* MnFeCo2 [P4/mmm]: PBEsol average volume per atom 11 A^3/atom
* ScInN2 [P4/mmm]: r2SCAN effective mass of electrons 0.12 m_0
* Ca3ScNiO6 [R-3c]: PBE+U average volume per atom 12 A^3/atom
* PdCo2Ni [Pmm2]: vdW-DF-C09 density of states N(E) averaged over approximately E_F ± 0.2 eV 1.005 states/eV per atom, ⟨v_F⟩ 2.795 10⁵ m/s, spin polarization near the Fermi level -71.77 %, largest atomic spin magnetic moment 1.765 μ_B
* HfZrO4 [P21/m], +1% uniaxial strain along [100]: PBEsol lattice constant a 5.205 Å, cell length b 3.567 Å, c-axis lattice parameter 7.129 Å, D_calc 8.374 g/cm³, average nearest-neighbor distance 2.060 Å, shortest Hf nearest-neighbour distance 2.053 Å
* SnSiO4 [Cmmm], (001)-plane biaxial strain: -1.5%: LDA computed band-gap energy 2.0 eV
* In2GaAlAs4 [P-42m]: B3LYP computed band-gap energy 1.2 eV
* K3Fe2Cl7 [I4/mmm]: PBE D_calc 2.550 g/cm³, average nearest-neighbor distance 2.662 Å, lattice constant a 4.953 Å, c-axis lattice parameter 25.33 Å, average Fe-site bond length (6 nearest neighbors) 2.473 Å
* HfTiN [Cmmm]: PBEsol distance from nitrogen to the furthest atom in its first coordination sphere 2.207 Å
* MgH2 [Pa-3]: PBEsol ΔE relative to the rutile structure 17.73 meV per atom
* Mg2SnSiN4 [I-42m]: SCAN computed band-gap energy 1.7 eV
* wurtzite HgTe [P63mc], started as Cmc21: r²SCAN+rVV10 average volume per atom 35 A^3/atom [measured: HgTe (F-43m): volume 34.01 Å³/atom (diffraction)]
* HTT lanthanum copper oxide: AM05 density of states N(E) averaged over approximately E_F ± 0.2 eV 0.178 states/eV per atom
* zinc-blende ZnS [F-43m]: Stillinger-Weber (force field) average volume per atom 20 A^3/atom [measured: volume 20.51 Å³/atom (diffraction)]
* HgZnSeTe [P3m1]: PET-MAD-S 1.6 (machine-learned potential) lowest zone-center optical phonon frequency (negative if imaginary) 31.51 cm^-1
* titanium(IV) oxide (TiO2) [P3221], (11-20)-plane biaxial strain: -1.2%: PBEsol lattice constant a 5.652 Å, c-axis lattice parameter 6.199 Å, D_calc 2.313 g/cm³, average nearest-neighbor distance 1.808 Å, shortest Ti nearest-neighbour distance 1.808 Å, distance from titanium to the furthest atom in its first coordination sphere 1.809 Å [measured: unstrained TiO2 (rutile, P42/mnm): density 4.25 g/cm³ (from X-ray cell)]
* ZrSi3Ge4 [Pmm2]: PET-OMAD-S (machine-learned potential) (remark: without LO-TO splitting) maximum zone-center phonon frequency (no LO-TO splitting) 378 cm^-1
* Pd3In3Sn2 [R3m], under 4 GPa: PET-MAD-S 1.6 (machine-learned potential) average volume per atom 20 A^3/atom
* SnSiC2 [I-42d]: HSE06@PBE computed band-gap energy 2.1 eV
* Ta3Ge4Si2 [C2], +0.75% shear strain between [010] and [001]: optB86b-vdW density of states N(E) averaged over approximately E_F ± 0.2 eV 0.385 states/eV per atom
* Tl2ClI [Amm2], -3% [100] uniaxial strain: MACE-MPA-0 (machine-learned potential) (remark: without LO-TO splitting) maximum zone-center phonon frequency (no LO-TO splitting) 117 cm^-1
* In5AlAs6 [Cm]: r2SCAN shortest In nearest-neighbour distance 2.615 Å, distance from indium to the furthest atom in its first coordination sphere 2.682 Å
* MnCoPt2 [Pmmm], -3.6% [100] uniaxial strain: LDA computed band-gap energy 0.0 eV
* Hf2ZrTiO8 [Pm], -0.8% [010] uniaxial strain: PBEsol lattice constant a 5.325 Å, cell length b 3.365 Å, c-axis lattice parameter 7.604 Å, D_calc 7.859 g/cm³, average nearest-neighbor distance 2.022 Å, shortest Ti nearest-neighbour distance 1.950 Å